Simulation summary

We ran GGA-PBE on CoFe5Mn (Cm, #8) and found that its density of states within about 0.2 eV of the Fermi level is 0.948 states/eV per atom, its spin polarisation near the Fermi level is 40.89 % and its largest spin moment on one atom is 2.438 μB.

We ran vdW-DF-cx on ordered Sn0.75Si0.25O2 (R-3, #148) (uniaxial strain ε = +3% along [11-20]) and found that its mean electron mass is 0.12 electron masses.

We ran PBE+D3(BJ) on NbBiC2 (P3m1, #156) and found that its density is 7.976 g/cm³, its mean distance to the nearest neighbour is 2.186 Å, its lattice constant a is 3.604 Å, its lattice constant c is 12.06 Å and its mean distance from the Nb site to its first shell of neighbours is 2.124 Å.

We ran LDA on Sn2FeNbO6 (P4/mmm) and found that its density of states within about 0.2 eV of the Fermi level is 0.340 states/eV per atom, its spin polarisation near the Fermi level is -62.06 % and its largest spin moment on one atom is 2.136 μB.

When Al2GaGdO6 (Cm, #8) (using the InGaAl2O6 cell parameters) is calculated with r²SCAN, the largest spin moment on one atom is 6.697 μB.

We ran LAK on a 2D sheet of ordered Hf0.5Zr0.5Sn2S6 (+4% uniaxial strain along the shortest lattice vector) and found that its electron affinity is 5.5 eV.

We ran AM05 on bcc Ag (remark: doubtful) and found that its density of states within about 0.2 eV of the Fermi level is 0.271 states/eV per atom.

When Ge3N4 (I-43d, #220) is calculated with r²SCAN, the calculated smallest direct gap is 2.383 eV.

We ran HSE on TiZr2Ba3O9 (P4/mmm, #123) ([110] axis strained by +1%, remaining dimensions unchanged) and found that its calculated band gap is 3.2 eV.

We ran GGA-PBE on Hf2CaSr2O7 (I4mm, #107) and found that its volume is 15 Å³ per atom.

We ran GGA-PBEsol on vacancy-ordered double perovskite PtRb2Cl6 (Fm-3m, #225) and found that its volume is 27 Å³ per atom. In experiments on it, the volume is 26.82 Å³/atom (diffraction).

We ran GFN1-xTB (tight binding) on rock-salt AgCl (Fm-3m, #225) ((001) plane strained biaxially by +1%) and found that its hole mass (harmonic mean over directions) is 0.947 m_e, its energy relative to the unstrained cell is 1.449 meV/atom and its mean in-plane stress, positive in tension is 1.034 GPa.

When Ga2NP (P3m1, #156) (using the Al2NP cell parameters) is calculated with r²SCAN, the mean distance to the nearest neighbour is 2.043 Å and the mean distance from the Ga site to its first shell of neighbours is 2.036 Å.

When a sheet of WS2 (+2% biaxial strain in its plane) is calculated with r²SCAN, the electron affinity is 4.3 eV.

We ran GGA-PBEsol on Pb6Se5Te (P-6m2, #187) and found that its lowest optical phonon at the zone centre (negative if imaginary) is 17.65 cm⁻¹.

When a sheet of HfSSe is calculated with GGA-PBE, the electron affinity is 4.9 eV.

We ran WC on LiAu3 (I4/mmm) (+2.25% biaxial strain in the (001) plane) and found that its volume is 16 Å³ per atom. Experimentally, unstrained LiAu3 (Pm-3m) has a volume of 15.68 Å³/atom (diffraction).

We ran r²SCAN on HfGeSi2O8 (Pmmm, #47) (external pressure of 5 GPa) and found that its hole mass (harmonic mean over directions) is 1.652 m_e.

We ran LDA on LuLiCs2Cl6 (R-3m, #166) ([11-20] axis strained by +2.4%, remaining dimensions unchanged) and found that its hole mass (harmonic mean over directions) is 1.621 m_e, its energy relative to the unstrained cell is 1.717 meV/atom and its uniaxial stress, positive in tension is 0.957 GPa.

We ran GGA-PBEsol on SnAuAg (I4/mmm, #139) (uniaxial strain ε = -3% along [110]) and found that its mean transverse strain is 1.137 %.

When YOI (P4/nmm, #129) (using the BiOI cell parameters) is calculated with GGA-PBE, the hole mass (harmonic mean over directions) is 0.706 m_e.

We ran r²SCAN on ordered Hf0.25Zr0.25Ti0.5O2 (Pmm2, #25) (remark: doubtful: it includes the strain energy of another functional's geometry) and found that its energy of formation is -3.5 eV per atom.

We ran PET-OMat-S (machine-learned potential) on Mn5FeSn2 (Amm2) and found that its lowest optical phonon at the zone centre (negative if imaginary) is 105.2 cm⁻¹.

When spinel Al2CdS4 is calculated with PET-OMat-S (machine-learned potential), the lowest optical phonon at the zone centre (negative if imaginary) is 83.90 cm⁻¹.